DFT results

Compound, Space group, Case, experimental value, Method, Remark, Result
InAl5AsSb5, P3m1, -1.5% biaxial strain in the (11-20) plane, -, r²SCAN, -, lowest Γ-point phonon frequency excluding acoustic modes (imaginary reported as negative) 31.68 cm^-1
ScTaIr2, Pm, -, -, LDA, -, mean density of states in a window of roughly ±0.2 eV centred on EF 0.659 states/eV per atom; average vF 4.558 10⁵ m/s
LaScGa2, P4/mmm, "+1% uniaxial strain along [001], other dimensions held", -, HISS, -, mean density of states in a window of roughly ±0.2 eV centred on EF 0.435 states/eV per atom; average vF 5.333 10⁵ m/s
Cs3K2AgSb2, R-3m, -, -, PBEsol, -, mean atomic volume 40.1 Å³/atom
ZrGe2S2Se4, C2, -, -, rVV10, -, mean Ge-site bond distance (CN = 6) 2.607 angstrom
Cu2ZnAsS4, I-42m, -, -, PBEsol, -, mean atomic volume 18.9 Å³/atom
Sr2HgP2, I4/mmm, -, -, SOGGA, -, stiffness matrix element C11 76.25 GPa; stiffness matrix element C12 29.61 GPa; stiffness matrix element C13 5.94 GPa; stiffness matrix element C33 96.94 GPa; stiffness matrix element C44 -1.48 GPa
ZrPd2, I4/mmm, -, -, PBEsol, -, E_f -0.77 eV atom⁻¹
Cd3HgSSe2Te, Cm, -, -, r²SCAN, -, E_f -0.59 eV atom⁻¹
vacancy-ordered double perovskite Cs2ZrBr6, -, -, -, PET-OMat-S+D3(BJ) (machine-learned potential), -, lowest Γ-point phonon frequency excluding acoustic modes (imaginary reported as negative) 29.65 cm^-1
scheelite-type YVO4, -, -1% uniaxial strain along [001], "unstrained YVO4 (I41/amd): static permittivity 9.9 (polycrystal, microwave dielectric measurement)", r²SCAN, -, ε(0) 15.5
Ba4Se3SI4, C2, -, -, PET-OMat-S (machine-learned potential), -, mean atomic volume 40.8 Å³/atom
α-quartz SiO2, P3_221, +1% uniaxial strain along [0001], -, PBEsol, -, strain energy 0.363 meV per atom; uniaxial stress (tension positive) 0.909 GPa
LiPdP, F-43m, on the lattice of CuPdP, -, r²SCAN, -, resistivity ρ at 300 K 15.7 uOhm cm
WVSiN, Pmm2, -, -, optB88-vdW, -, E_f -0.36 eV atom⁻¹
Sr2RuRhGe2, P-4m2, -, -, PBEsol, -, lowest Γ-point phonon frequency excluding acoustic modes (imaginary reported as negative) 104.1 cm^-1; e-ph resistivity at 300 K (I ∥ ab) 47.34 uOhm cm; phonon-limited electrical resistivity ρc at 300 K 35.44 uOhm cm; electron-phonon coupling parameter 0.310; electron MFP at 300 K 5.290 nm
SiP, C2/m, +3% uniaxial strain along [010], unstrained SiP (Cmc21): band gap 1.71 eV, HSE06+D3(BJ), -, calculated band gap 0.88 eV
Tl2PbI4, C2/m, -, -, MACE-MPA-0 (machine-learned potential), -, E_f -0.80 eV atom⁻¹
Mg2GeO4, Fd-3m, -, volume 10.01 Å³/atom (diffraction), HSE06, -, mean atomic volume 10.0 Å³/atom
Ti3RhAl3Sn2, P-62m, on the lattice of Sc3RhAl3Sn2, -, LDA, -, calculated band gap 0.00 eV
V2Sn, I4/mmm, +1% biaxial strain in the (100) plane, -, PET-OMat-S (machine-learned potential), without LO-TO splitting, highest Γ-point phonon frequency 275 cm^-1
Be2Cd2STe3, Pmm2, -, -, MS-PBEl, -, calculated band gap 1.38 eV
ScPtCuZn, F-43m, -, -, MACE-MPA-0 (machine-learned potential), -, E_f -0.62 eV atom⁻¹
BiSeBr, P21/m, +2.25% shear strain between [010] and [100], -, r2SCAN+D3(BJ), -, lowest Γ-point phonon frequency excluding acoustic modes (imaginary reported as negative) 29.31 cm^-1